crystal	space group	case	method	remark	result	experiment
ordered Mg0.2Zn0.8O	I-4, #82	-	rigid-ion Morse (force field)	without LO-TO splitting	ω_max(Γ) 603 cm⁻¹	-
Pb1 Se8 Sn3	Cmmm, #65	-	r2SCAN	-	density of states within about 0.4 eV of the Fermi energy 0.411 states/eV per atom	-
Hg5 S1 Se2 Te2	R3m, #160	-	r2SCAN+D3(BJ)	-	atomic volume 30.6 Å³/atom	-
hafnia	C2/m, #12	-	optB88-vdW	-	m_e* 2.20 m_0	-
NiIn2	P-3m1	-	PBEsol	-	formation energy per atom 0.05 eV atom⁻¹	-
TiNbWN3	P3m1	-	revTPSS	-	atomic volume 10.1 Å³/atom	-
t-platinum dibismuthide	-	-	PBE	-	atomic volume 27.1 Å³/atom	PtBi2 (Pa-3): volume 25.08 Å³/atom (diffraction)
La1 Mo1 O6 Rb1 Sr1	F-43m, #216	-	PBEsol	-	formation energy per atom -2.66 eV atom⁻¹	-
Mo1 P4 Ta2 W1	Pmm2, #25	+1% uniaxial strain along [100]	r2SCAN	-	atomic volume 15.2 Å³/atom	-
Nb1 O8 Ru1 W2	Cmmm, #65	-	r2SCAN	-	atomic volume 11.2 Å³/atom	-
In1 Sr2 Te5 Y1	Cmc21, #36	-	HSE06@PBE	-	calculated minimum direct band gap 1.486 eV	-
C1 O1 Sn1 Sr1	P3m1, #156	-	rev-vdW-DF2	-	D_calc 5.110 g/cm³; average nearest-neighbor distance ⟨d_NN⟩ 2.209 Å; lattice parameter a 3.767 Å; cell parameter along the c axis 6.195 Å; average nearest-neighbor distance at the 3-coordinate Sr site 2.326 Å	-
Cl1 Sc1 Te1	-	two-dimensional (2D) nanosheet, +1% uniaxial strain along a shortest lattice vector	r2SCAN	-	lattice parameter a 4.524 Å; average nearest-neighbor distance ⟨d_NN⟩ 2.455 Å; thickness between the outermost atoms 5.951 Å; min. Sc–1NN distance 2.265 Å; longest Sc bond length in the first coordination shell 2.265 Å; transverse in-plane strain ε_trans -0.671 %	-
ordered In0.75Sc0.25N	Pm, #6	-	SevenNet-0 (machine-learned potential)	-	atomic volume 15.7 Å³/atom	-
TiSnS4	P3m1	-	PBE+rVV10L	doubtful	directional harmonic mean hole mass ⟨1/m_h*⟩⁻¹ 0.741 m_0	-
Hg1 S3 Se1 Zn3	P3m1, #156	+3% uniaxial strain along [1-100]	RPBE	-	directional harmonic mean hole mass ⟨1/m_h*⟩⁻¹ 0.379 m_0	-
alpha-quartz silicon dioxide	-	-1% uniaxial strain along [11-20]	PET-MAD-S 1.6 (machine-learned potential)	-	atomic volume 12.6 Å³/atom	unstrained SiO2 (P3221): volume 13.03 Å³/atom (diffraction)
Cd2 S7 Se1 Zn6	Cm, #8	+0.75% biaxial strain in the (010) plane	PBEsol	-	directional harmonic mean hole mass ⟨1/m_h*⟩⁻¹ 0.416 m_0; elastic strain energy 0.768 meV atom⁻¹; mean in-plane stress σ_∥ (positive = tensile) 0.913 GPa	-
Ge1 N4 Si2	P21/m, #11	-3.6% biaxial strain in the (001) plane, other dimensions held	PBEsol	doubtful	elastic strain energy 53.00 meV atom⁻¹	-
ordered Ga0.5Al0.5N	P3m1, #156	+3% biaxial strain in the (0001) plane	PBEsol	-	lowest optical-branch frequency at the BZ center (negative for an imaginary mode) 87.76 cm⁻¹; ⟨ε_∞⟩ 5.342; n_avg (long-wavelength limit, mean over directions) 2.311; n_e − n_o 0.009	Ga0.5Al0.5N (alloy, P63mc): electronic permittivity 4.4 (film, in the basal plane, infrared ellipsometry)
CaF2-type cobalt disilicide	-	+3% uniaxial strain along [111]	PET-OMat-S (machine-learned potential)	-	elastic strain energy 6.030 meV atom⁻¹; σ_uniaxial (tensile > 0) 4.440 GPa	-
B2 ZrRu	-	at 2 GPa	PBE	-	density of states within about 0.2 eV of the Fermi energy 0.297 states/eV per atom	-
Ag1 Ni1 Pt2	P4/mmm, #123	-	EAM (force field)	-	bulk modulus K 223 GPa	-
Al6 Co1 Ni5	P2/m, #10	-2.4% biaxial strain in the (001) plane	PBE	-	lattice parameter a 6.280 Å; unit-cell edge length b 2.827 Å; cell parameter along the c axis 8.269 Å; D_calc 6.033 g/cm³; average nearest-neighbor distance ⟨d_NN⟩ 2.462 Å; min. Co–1NN distance 2.448 Å	-